Calculated properties

## Sc<sub>2</sub>O<sub>3</sub> in No. 194
BLYP results
calculated band-gap energy: 3.0 eV
measured: Sc2O3 (Ia-3): band gap 5.7 eV

## beta-Nb<sub>2</sub>N in No. 162
LDA results
calculated band-gap energy: 0.0 eV
measured: Nb2N (phase not stated): band gap 0 eV (a metal, no gap)

## Pt<sub>2</sub>Se<sub>3</sub>Te in No. 156, -1% axial strain in the [1-100] direction
HSE06+D3(BJ) results
calculated band-gap energy: 0.0 eV

## CsHF in C2/m
DSH results
calculated band-gap energy: 10.9 eV

## YTiIr<sub>2</sub>Al in No. 119
HSEsol results
calculated band-gap energy: 0.0 eV

## Ca<sub>2</sub>MgS<sub>3</sub> in No. 164
GW (G₀W₀@r²SCAN) results
calculated band-gap energy: 4.5 eV

## MgPt<sub>6</sub>Zn in No. 225
HSE06 results
calculated band-gap energy: 0.0 eV

## ScO<sub>2</sub> in No. 12, +3% uniaxial deformation along [100], cell otherwise fixed
r2SCAN results
calculated band-gap energy: 3.9 eV

## Ti<sub>4</sub>AuGaC<sub>2</sub> in No. 187
PBEsol results
calculated band-gap energy: 0.0 eV

## TiSe in No. 187
HSE06 results
calculated band-gap energy: 0.0 eV

## MgGa<sub>2</sub>Se<sub>4</sub> in No. 111
AM05 results
calculated band-gap energy: 1.3 eV
measured: MgGa2Se4 (defect chalcopyrite-like, tetragonal, I-4): band gap 2.96 eV (powder, 300 K, UV-Vis-NIR diffuse reflectance)

## Sc<sub>3</sub>CuO<sub>6</sub> in No. 2
TM results
calculated band-gap energy: 0.9 eV

## La<sub>2</sub>Co<sub>5</sub>NiCu<sub>4</sub> in No. 65
HSE06 results
calculated band-gap energy: 0.0 eV

## NaMgP in No. 166
r²SCANh results
calculated band-gap energy: 2.5 eV

## monoclinic Ag<sub>2</sub>CO<sub>3</sub>, at 8 GPa
HSE06 results
calculated band-gap energy: 2.0 eV
measured: Ag2CO3 (P21/m): optical gap 2.36 eV (from a Tauc plot for an indirect gap, at an unstated temperature, by diffuse reflectance, on a powder)

## Cs<sub>2</sub>GaF<sub>5</sub> in No. 123
WC results
calculated band-gap energy: 5.8 eV